| crystal | symmetry | case | functional | result | experiment |
|---|---|---|---|---|---|
| monoclinic CsMgScSe2S | P2/m | - | HSE | computed band gap 2.0 eV | - |
| cubic Ni10Pd6B | Im-3m | - | r²SCAN | density 9.94 g/cm³; energy above competing phases 130 meV/atom; cohesive energy 4.50 eV/atom; states at Fermi level 1.07 per eV per atom | - |
| trigonal Li2Mg3Ni | P-3m1 | - | r²SCAN | density 2.39 g/cm³; energy above competing phases 47 meV/atom; cohesive energy 2.19 eV/atom; states at Fermi level 0.48 per eV per atom | - |
| PbMg3Zn20O24 | R3 | Li on Zn's site | the study of a defect (r2SCAN, against HSE06's band edges) | dopant's formation energy in mid-gap -0.24 eV | - |
| rhombohedral Y2SiS | R-3m | - | r2SCAN+rVV10 | volume 23 Å³/atom | - |
| Cs2SiF6 | Fm-3m | - | r²SCAN | formation energy -3.4 eV/atom | formation enthalpy -2801 kJ/mol (298 K) |
| tetragonal TiFe5Si2 | P4/mmm | - | r²SCAN | shear modulus 147 GPa; Young's modulus 369 GPa | - |
| trigonal TiRu3Ge2 | P-3m1 | (0001) surface plane, slab: large | r²SCAN | adsorption energy of C by r2SCAN 2.05 eV; adsorption energy of O by r2SCAN 0.60 eV; adsorption energy of C less that of O by r2SCAN 1.45 eV | - |
| SrAl47Si16 | I4/mmm | - | r²SCAN | density 2.97 g/cm³; energy above competing phases 198 meV/atom; cohesive energy 3.66 eV/atom; states at Fermi level 0.37 per eV per atom | - |
| orthorhombic niobium arsenide | Pmmn | (001) surface plane | r²SCAN | work function 5.3 eV | - |
| cubic Co7IrPt24 | Pm-3m | - | r²SCAN | volume 15 Å³/atom | - |
| rhombohedral Ca3GeO | R-3m | - | an optimally tuned hybrid (PBE-based) | tuned share of exact exchange at short range 22.1 %; spread of the Wannier function that it's tuned on 5.01 Å² | - |
| B1 hafnium nitride | - | - | r²SCAN | volume 12 Å³/atom | volume 11.53 Å³/atom (diffraction) |
| orthorhombic BeSnP2 | Pna21 | - | r2SCAN+rVV10 | net magnetic moment 0.0 μB/atom | - |
| tetragonal Ti3Pd5In | P4/mmm | - | r²SCAN | net magnetic moment 0.0 μB/atom | - |
| tetragonal GdPaO4 | P4/mmm | - | r²SCAN | volume 13 Å³/atom | - |